Computed values

| Compound | Symmetry | System | measured | Functional | Remark | Computed band gap [eV] |
|---|---|---|---|---|---|---|
| orthorhombic NaO (110) surface | Cmce | 4.3 Å thick film | - | N12-SX | - | 2.93 |
| Ca3Pd2In3Ge | P-62m | (10-10) surface, 6.6 Å film | - | DFT (PBEsol) | - | 0.00 |
| Bi2Se2Te | R3m | sheet, 1 layer | bulk Bi2Se2Te (alloy, R-3m): band gap 0.25 eV (ARPES at 10-80 K) | HSE06+D3 | - | 1.41 |
| tetragonal Ni4Mn3Fe | I4/mmm | - | - | mBEEF | - | 0.00 |
| monoclinic Cr2In4SeS7 | Cm | - | - | PBEsol+DMFT | - | 0.00 |
| hexagonal IrCo2 (11-20) surface | P-6m2 | 6.5 Å thick film | - | hybrid DFT (HSE06) | not the ground state | 0.00 |
| Sb2Se2S | - | ultrathin sheet | - | HSE06@PBE | - | 1.36 |
| monoclinic Hf6C5O (010) surface | C2/m | 14.6 Å thick film | - | DFT (r2SCAN) | - | 0.00 |